{"formula": "PtTi3Si4", "sg": "Amm2", "xc": "MACE-MPA-0 (machine-learned potential)", "shear modulus (Hill average) [GPa]": 49.10, "Young's modulus (Hill average) [GPa]": 130.1, "Poisson's ratio (Hill average)": 0.325, "longitudinal speed of sound in a polycrystal [km/s]": 5.364, "transverse speed of sound in a polycrystal [km/s]": 2.734, "elastic Debye temperature [K]": 376.2}
{"formula": "ZrSiO4", "sg": "P2", "xc": "PBEsol", "formation energy [eV per atom]": -3.00, "observed": "ZrSiO4 (zircon, I41/amd): formation enthalpy -2033.4 kJ/mol"}
{"formula": "TiWO5", "sg": "I4mm", "xc": "LDA", "volume [Å³ per atom]": 16.8}
{"formula": "stannite Cu2ZnSnS4", "xc": "PET-OMat-S+D3(BJ) (machine-learned potential)", "energy relative to the I-4 structure [meV/atom]": 1.20}
{"formula": "WP2", "sg": "Pa-3", "xc": "PBEsol", "remark": "doubtful: it includes the strain energy of another functional's geometry", "formation energy [eV per atom]": 0.35}
{"formula": "hexagonal diamond (C)", "case": "biaxial ε∥ = +1%, (0001) plane", "xc": "GW (G0W0@PBE)", "calculated smallest direct gap [eV]": 6.515, "observed": "C (Fd-3m): smallest direct gap 7.06 eV (extrapolated to 0 K, by spectroscopic ellipsometry, on type IIa diamond, or 7.14 eV by another analysis of the spectra)"}
{"formula": "VGeO4", "sg": "Cmmm", "xc": "revPBE", "remark": "doubtful: it includes the strain energy of another functional's geometry", "formation energy [eV per atom]": -1.81}
{"formula": "In4AlAs5", "sg": "Cm", "xc": "PET-OMAD-S (machine-learned potential)", "shear modulus (Hill average) [GPa]": 25.84, "Young's modulus (Hill average) [GPa]": 66.98}
{"formula": "WMo3S8", "sg": "Pmm2", "case": "biaxial ε∥ = -2.4%, (010) plane", "xc": "optB88-vdW", "hole mass (harmonic mean over directions) [m_e]": 0.807}
{"formula": "Al4P2AsSb", "sg": "P-42m", "xc": "GFN1-xTB (tight binding)", "remark": "without LO-TO splitting", "highest zone-center phonon frequency [cm⁻¹]": 392}
{"formula": "Al8P7As", "sg": "Cm", "case": "biaxial ε∥ = -1%, (010) plane", "xc": "HSE06@PBE", "calculated smallest direct gap [eV]": 1.282}
{"formula": "Al2PSb", "sg": "P-4m2", "case": "+1.2% uniaxial strain along [100]", "xc": "PBE", "lowest optical phonon at the zone centre (negative if imaginary) [cm⁻¹]": 99.14}
{"formula": "defect chalcopyrite CdGa2Te4", "sg": "I-4", "case": "biaxial ε∥ = +2%, (100) plane", "xc": "PBEsol", "volume [Å³ per atom]": 32.0, "observed": "unstrained CdGa2Te4 (I-4): volume 31.32 Å³/atom (diffraction)"}
{"formula": "fcc Pd", "xc": "AM05", "volume [Å³ per atom]": 14.6, "observed": "volume 14.75 Å³/atom (diffraction)"}
{"formula": "Hf2Zr2TiN5", "sg": "Immm", "case": "biaxial ε∥ = -1%, (010) plane", "xc": "r2SCAN", "volume [Å³ per atom]": 11.2}
{"formula": "1T-TiSe2", "case": "under 2 GPa", "xc": "GFN1-xTB (tight binding)", "remark": "doubtful: it relaxed to a cell whose proportions differ from the given one's by over 8%", "volume [Å³ per atom]": 18.8, "observed": "TiSe2 (P-3m1) at ambient pressure: volume 21.80 Å³/atom (diffraction)"}